| Formula | Space group | Case | Method | Result | expt. |
|---|---|---|---|---|---|
| rhombohedral Ag-Co-Al compound AgCoAl | R3m | - | r2SCAN | DOS within ~0.2 eV of E$_{F}$ 0.312 states/eV per atom; Fermi velocity averaged over the Fermi surface 6.583 10⁵ m/s; spin polarization P close to the Fermi level 4.43 %; largest local magnetic moment (spin contribution) 1.559 μB | - |
| Hf3ZrC3N | Pmmm | - | rSCAN | DOS within ~0.2 eV of E$_{F}$ 0.163 states/eV per atom | - |
| rhombohedral BrLuPSn | R3m | - | r2SCAN+rVV10 | DOS within ~0.2 eV of E$_{F}$ 0.520 states/eV per atom; Fermi velocity averaged over the Fermi surface 2.608 10⁵ m/s | - |
| MoSiC2 | P63mc | +1% biaxial strain in the (0001) plane | PBE | DOS within ~0.2 eV of E$_{F}$ 0.338 states/eV per atom | - |
| hexagonal B$_{2}$Ti | - | under an applied pressure of 4 GPa | PBEsol | DOS within ~0.2 eV of E$_{F}$ 0.123 states/eV per atom | - |
| Pt3S2Se4 | Cm | - | MS2 | DOS within ~0.2 eV of E$_{F}$ 0.114 states/eV per atom | - |
| tetragonal calcium mercury hydride Ca$_{2}$HgH$_{6}$ | I4/mmm | - | SCAN | DOS within ~0.2 eV of E$_{F}$ 0.067 states/eV per atom | - |
| CaCu5-type Co$_{5}$La | P6/mmm | - | r2SCAN | DOS within ~0.2 eV of E$_{F}$ 1.308 states/eV per atom; spin polarization P close to the Fermi level -76.90 %; largest local magnetic moment (spin contribution) 1.776 μB | ordered moment 1.76 μB (for Co, 293 K, time-of-flight neutron powder diffraction) |
| cubic Fe-Al compound FeAl | Pm$\bar{3}$m | ε_[001] = +1%, uniaxial | RPBE | DOS within ~0.2 eV of E$_{F}$ 1.159 states/eV per atom; Fermi velocity averaged over the Fermi surface 2.908 10⁵ m/s; spin polarization P close to the Fermi level -78.36 %; largest local magnetic moment (spin contribution) 0.773 μB; E$_{strained}$ − E$_{unstrained}$ 0.515 meV per atom; uniaxial stress (tension positive) 1.310 GPa | unstrained FeAl (Pm-3m): ordered moment 0 μB (for Fe) |
| tetragonal Ge$_{2}$LaO$_{6}$Rb | P4/mmm | keeping the RbLaSn$_{2}$O$_{6}$ lattice | PBE | DOS within ~0.2 eV of E$_{F}$ 0.102 states/eV per atom | - |
| rhombohedral Cr-V-W-Mn compound Cr$_{2}$VWMn$_{4}$ | R$\bar{3}$m | (0001) in-plane biaxial strain of +2.25%, no out-of-plane cell relaxation | LDA+SOC | DOS within ~0.2 eV of E$_{F}$ 1.472 states/eV per atom | - |
| orthorhombic tungsten vanadium carbide WVC$_{2}$ | Pmm2 | -1.5% isotropic strain within the (100) plane | PBE | DOS within ~0.2 eV of E$_{F}$ 0.720 states/eV per atom; Fermi velocity averaged over the Fermi surface 3.072 10⁵ m/s; E$_{strained}$ − E$_{unstrained}$ 9.924 meV per atom; half-trace of the in-plane stress tensor (compression negative) -10.81 GPa | - |